At the HSE06 level, AlGa2InSb4 (space group I-4) shows a theoretical widest gap near the Fermi level of 0.956 eV and a theoretical gap between filled and empty levels of 0.956 eV.
According to r²SCAN, neutral Va_Na in AsGaNa (space group C2/m) (36 atoms per supercell) has a theoretical widest gap near the Fermi level of 0.420 eV and a theoretical gap between filled and empty levels of 0.000 eV.
According to HSE06, Rb substituting for K (next to 6 Br) in K5HBr4 (space group I4/mmm) (1 in 15) has a theoretical widest gap near the Fermi level of 4.136 eV and a theoretical gap between filled and empty levels of 4.136 eV.
According to HSE06, neutral Ta_Na in LiNaS4Ta2 (space group P-3m1) (72 atoms per supercell) has a theoretical widest gap near the Fermi level of 0.664 eV and a theoretical gap between filled and empty levels of 0.664 eV.
At the TASK level, Ru substituting for Cd in chalcopyrite CdGeAs2 (space group I-42d) (1 in 10) shows a theoretical widest gap near the Fermi level of 0.455 eV and a theoretical gap between filled and empty levels of 0.000 eV. In experiments on undoped CdGeAs2 (chalcopyrite, I-42d), the band gap is 0.53 eV (298 K).
At the r²SCAN level, Sn_Sb (site 6 of 8) in Al3Ga3In2Sb8 (space group P1) (site fraction 1/16) shows a theoretical widest gap near the Fermi level of 0.239 eV and a theoretical gap between filled and empty levels of 0.000 eV.
At the r2SCAN0 level, Cu_Fe in betaII-FeLi2O4Si (site fraction 1/4) (remark: doubtful) shows a theoretical widest gap near the Fermi level of 1.641 eV.
According to r²SCAN, Na2SbScTe4 (space group P2/m) has a theoretical widest gap near the Fermi level of 1.235 eV and a theoretical gap between filled and empty levels of 1.235 eV.
According to HSE06, Ag3AsS4 (space group Pmn2_1) (remark: doubtful) has a theoretical widest gap near the Fermi level of 1.652 eV.
According to B1WC, B1 OSr has a theoretical widest gap near the Fermi level of 4.564 eV and a theoretical gap between filled and empty levels of 4.564 eV. As measured, OSr (Fm-3m) has a band gap of 5.7 eV.
According to HSE06, Ba4Au2AsP (space group P2/m) has a theoretical widest gap near the Fermi level of 1.112 eV and a theoretical gap between filled and empty levels of 1.112 eV.
At the HSE06 level, shortite C3Ca2Na2O9 shows a theoretical widest gap near the Fermi level of 6.566 eV and a theoretical gap between filled and empty levels of 6.566 eV. Experimentally, it has an optical gap of 6.05 eV (powder, UV cutoff edge in diffuse reflectance).
According to evGW@r2SCAN, MgO5TiZr (space group Cmc2_1) has a theoretical widest gap near the Fermi level of 6.482 eV and a theoretical gap between filled and empty levels of 6.482 eV.
At the DSH level, Ti substituting for Po in PoI4 (space group C2/c) (1 in 8) shows a theoretical widest gap near the Fermi level of 2.675 eV and a theoretical gap between filled and empty levels of 2.675 eV.
According to PBEsol, Ge substituting for Sb in Na2ScSbSe4 (space group P2/m) (1 in 4) has a theoretical widest gap near the Fermi level of 1.136 eV and a theoretical gap between filled and empty levels of 0.000 eV.
At the vdW-DF3-opt2 level, Na_Ca in BaCaS2 (space group P6_3/mmc) (site fraction 1/8) shows a theoretical widest gap near the Fermi level of 1.989 eV and a theoretical gap between filled and empty levels of 0.000 eV.
According to r2SCAN+D3(BJ)-ATM, neutral Cs_Rb (site 1 of 3) in Cd2CsRb3Sn2 (space group Pm) (32 atoms per supercell) has a theoretical widest gap near the Fermi level of 0.362 eV and a theoretical gap between filled and empty levels of 0.362 eV.
At the MS1 level, CdP4Si2Zn (space group I-4) shows a theoretical widest gap near the Fermi level of 1.880 eV and a theoretical gap between filled and empty levels of 1.880 eV.
At the HSE06 level, Mg substituting for Li (site 1 of 2) in CsRbLi4As2 (space group Pmm2) (1 in 16) shows a theoretical widest gap near the Fermi level of 1.035 eV and a theoretical gap between filled and empty levels of 0.000 eV.
According to optB86b-vdW, F substituting for O (site 2 of 3) in Mg2CdSn3O6 (space group P1) (1 in 12) has a theoretical widest gap near the Fermi level of 1.202 eV and a theoretical gap between filled and empty levels of 0.000 eV.
At the r2SCAN+D3(BJ) level, GaIn7S3Se5 (space group P3m1) shows a theoretical widest gap near the Fermi level of 0.764 eV and a theoretical gap between filled and empty levels of 0.764 eV.
According to r2SCANh+SOC, Te_Se (next to 1 Pt and 2 Ti) in PtS2Se2Ti (space group Pm) (site fraction 1/8) has a theoretical widest gap near the Fermi level of 0.792 eV and a theoretical gap between filled and empty levels of 0.792 eV.
At the HISS level, S_O in ClCuO2Sr2 (space group R-3m) (site fraction 1/8) shows a theoretical widest gap near the Fermi level of 4.662 eV and a theoretical gap between filled and empty levels of 4.662 eV.
At the HSE06 level, neutral Hg_Cd (site 4 of 4) in Cd4Hg3MgS8 (space group P3m1) (48 atoms per supercell) shows a theoretical widest gap near the Fermi level of 1.299 eV and a theoretical gap between filled and empty levels of 1.299 eV.
At the MS-B86bl level, La_Mg (site 2 of 2) in Mg3O7Zn4 (space group Imm2) (site fraction 1/6) shows a theoretical widest gap near the Fermi level of 1.767 eV and a theoretical gap between filled and empty levels of 0.000 eV.
At the HISS level, Sc_Sr in tetragonal double perovskite O6Sr2WZn (site fraction 1/6) (remark: doubtful: the cell's symmetry or starting geometry may have kept it from a lower structure) shows a theoretical widest gap near the Fermi level of 4.125 eV.
According to HSE06, Ba_Cs in AgAu2CsSe2 (space group C2/m) (site fraction 1/6) has a theoretical widest gap near the Fermi level of 2.225 eV and a theoretical gap between filled and empty levels of 0.000 eV.
At the HSE06+D3 level, Sb_Bi (4-fold site) in Bi2OS2 (space group P4/nmm) (x_Sb = 12.5%) (remark: doubtful: differences from other cells or methods may come from unequal k-meshes, smearings or other settings) shows a theoretical widest gap near the Fermi level of 1.344 eV and a theoretical gap between filled and empty levels of 1.344 eV. Experimentally, Bi2OS2 (P4/nmm) has an optical gap of 0.99 eV (from a Tauc plot that assumes a direct transition, at an unstated temperature, by diffuse reflectance, on a powder).
At the HISS level, neutral Va_In (site 1 of 2) in Al3GaIn2N6 (space group R3) (48 atoms per supercell) (remark: doubtful) shows a theoretical widest gap near the Fermi level of 1.171 eV.
According to GW (G0W0@r2SCAN), CaO6V2 (space group C2/m) has a theoretical widest gap near the Fermi level of 5.224 eV and a theoretical gap between filled and empty levels of 5.224 eV.
According to PBEsol, neutral Zr_Hf in HfO2Se2Zr (space group Pmm2) (24 atoms per supercell) has a theoretical widest gap near the Fermi level of 0.662 eV and a theoretical gap between filled and empty levels of 0.662 eV.
At the HSEsol level, a sheet of InSiTe3 shows a theoretical widest gap near the Fermi level of 1.444 eV and a theoretical gap between filled and empty levels of 1.444 eV.